{"formula": "Cd2Zn3S3Se2", "sg": "R3m", "case": "+1.6% uniaxial strain along [0001]", "xc": "DFT (PBEsol)", "calculated minimum direct energy gap [eV]": 1.034}
{"formula": "magnesium tin oxide MgSn3O4", "sg": "I4mm", "case": "+3.6% shear strain between [110] and [001]", "xc": "DFT-LDA", "conduction-band effective mass [m₀]": 0.47}
{"formula": "scandium indium nitride Sc6In2N", "sg": "Fm-3m", "case": "-1.5% biaxial strain in the (111) plane", "xc": "r2SCAN meta-GGA", "cell parameter a [Å]": 8.945, "density [g/cm³]": 4.765, "mean nearest-neighbour distance [Å]": 2.402, "minimum first-shell distance around Sc [Å]": 2.191, "longest Sc–neighbour distance in the first coordination sphere [Å]": 2.191, "out-of-plane strain normal to (111) [%]": 0.673}
{"formula": "SbAlO3", "sg": "Cm", "case": "on the lattice of SbGaO3", "xc": "r2SCAN+rVV10", "conduction-band effective mass [m₀]": 0.45}
{"formula": "Mg4IrPdIn2 intermetallic", "sg": "P-6m2", "xc": "HSE06 hybrid DFT", "incompressibility [GPa]": 83}
{"formula": "yttrium scandium nitride YScN2", "sg": "C2/m", "case": "-1.5% uniaxial strain along [010]", "xc": "DFT (PBEsol)", "strain energy [meV atom⁻¹]": 3.072, "stress along the uniaxial loading direction (positive for tension) [GPa]": -5.075}
{"formula": "TaPd8 intermetallic", "sg": "I4/mmm", "xc": "SevenNet-0 (machine-learned potential)", "atomic volume [Å³/atom]": 15.6}
{"formula": "Sc2GaF9", "sg": "P-3m1", "case": "-1.2% uniaxial strain along [0001]", "xc": "DFT (PBEsol)", "calculated band gap E_g [eV]": 6.55}
{"formula": "NbMoCo4", "sg": "F-43m", "xc": "r2SCAN meta-GGA", "N(E) within ~0.2 eV of E_F [states/eV per atom]": 1.731}
{"formula": "SnTe2", "sg": "P63mc", "case": "-1.5% uniaxial strain along [0001]", "xc": "HSE06+D3(BJ)", "calculated band gap E_g [eV]": 0.00}
{"formula": "manganese bromide MnBr3", "sg": "R-3", "case": "spins alternating (10-10) planes", "xc": "optPBE-vdW", "atomic volume [Å³/atom]": 28.8}
{"formula": "L12 TiCo3", "sg": "Pm-3m", "case": "+2.4% uniaxial strain along [111]", "xc": "PBEsol+SOC", "N(E) within ~0.2 eV of E_F [states/eV per atom]": 1.273, "maximum atom-resolved spin moment [μB]": 1.022, "largest orbital moment magnitude on any atom [μB]": 0.052}
{"formula": "Se", "sg": "R-3m", "xc": "rVV10", "atomic volume [Å³/atom]": 27.5, "experimental value": "Se (P21/c): volume 29.81 Å³/atom (299 K, diffraction)"}
{"formula": "Ag5Zn4Al intermetallic", "sg": "P4/mmm", "xc": "SCAN+rVV10", "N(E) within ~0.2 eV of E_F [states/eV per atom]": 0.226}
{"formula": "PtAg3 intermetallic", "sg": "P63/mmc", "case": "started as P63/mmc", "xc": "SOGGA", "atomic volume [Å³/atom]": 17.5}
{"formula": "inverse perovskite Sc3InN", "xc": "PET-OMat-S (machine-learned potential)", "G_H [GPa]": 83.42, "VRH-averaged elastic modulus E [GPa]": 197.7, "c11 [GPa]": 209.8, "c12 [GPa]": 51.85, "c44 [GPa]": 86.52, "ν_VRH": 0.185}
{"formula": "lithium lanthanum iron oxide LiLa2FeO6", "sg": "R-3", "case": "-0.75% uniaxial strain along [0001]", "xc": "r2SCAN meta-GGA", "remark": "not the ground state", "hole effective mass m_h* harmonically averaged over directions [m₀]": 1.402, "maximum atom-resolved spin moment [μB]": 2.458, "strain energy [meV atom⁻¹]": 0.451, "stress along the uniaxial loading direction (positive for tension) [GPa]": -1.711}
{"formula": "MnP-type PdGe", "sg": "Pnma", "case": "at 5 GPa", "xc": "PET-OMAD-S (machine-learned potential)", "atomic volume [Å³/atom]": 15.3, "experimental value": "PdGe (Pnma) at ambient pressure: volume 15.75 Å³/atom (diffraction)"}
{"formula": "C5H4N2S2", "sg": "P21/m", "xc": "rVV10", "conduction-band effective mass [m₀]": 1.15}
{"formula": "zirconium vanadium platinum selenide Zr2V2PtSe10", "sg": "P3m1", "case": "on the lattice of Zr2Sn2PtSe10", "xc": "PBEsol+DMFT", "maximum dynamically screened moment of a d shell in the paramagnetic state [μB]": 1.451, "maximum instantaneous local moment of a d shell [μB]": 2.149, "ratio of the quasiparticle effective mass to the band mass": 2.364}
{"formula": "hcp Cu", "sg": "P63/mmc", "xc": "GFN1-xTB (tight binding)", "incompressibility [GPa]": 73, "experimental value": "Cu (fcc, Fm-3m): bulk modulus 140 GPa"}
{"formula": "MgCuAgZn6", "sg": "Cm", "case": "-0.75% biaxial strain in the (010) plane", "xc": "SevenNet-l3i5 (machine-learned potential)", "atomic volume [Å³/atom]": 15.3}
{"formula": "Al3B4N7", "sg": "R3m", "case": "+0.5% uniaxial strain along [11-20]", "xc": "r2SCAN meta-GGA", "atomic volume [Å³/atom]": 7.9}
{"formula": "Pt2SnGeSe2", "sg": "P21", "case": "-4.5% biaxial strain in the (001) plane", "xc": "GLLB-SC", "calculated band gap E_g [eV]": 0.43}
{"formula": "magnesium cadmium sulfide MgCdS2", "sg": "P-4m2", "case": "on the lattice of MgCdSe2", "xc": "DD-RSH-CAM", "calculated minimum direct energy gap [eV]": 3.355}
{"formula": "Ir3Co4Rh intermetallic", "sg": "P4mm", "case": "at 1.5 GPa", "xc": "DFT (PBEsol)", "total magnetic moment per atom [μ_B/atom]": 0.70}
{"formula": "copper chromium selenide Cu2CrSe4", "sg": "I-42m", "case": "+2% uniaxial strain along [001], other dimensions held", "xc": "HSE06 hybrid DFT", "calculated minimum direct energy gap [eV]": 1.040}
{"formula": "tungsten vanadium oxide WV3O8", "sg": "Cmmm", "xc": "DFT (PBEsol)", "total magnetic moment per atom [μ_B/atom]": 0.37}
{"formula": "Sc5CuSe6S2", "sg": "R3m", "xc": "DFT (PBEsol)", "conduction-band effective mass [m₀]": 0.62}
{"formula": "K2UO4", "sg": "Cmmm", "xc": "r2SCAN+D3(BJ)", "hole effective mass m_h* harmonically averaged over directions [m₀]": 4.189}
{"formula": "C6H16CoN10O8", "sg": "P-1", "case": "+3.6% biaxial strain in the (001) plane, other dimensions held", "xc": "HSE06+D3", "total magnetic moment per atom [μ_B/atom]": 0.07}
{"formula": "rubidium lithium platinum fluoride RbLiPtF6", "sg": "P-31c", "xc": "AM05", "remark": "doubtful", "conduction-band effective mass [m₀]": 6.64}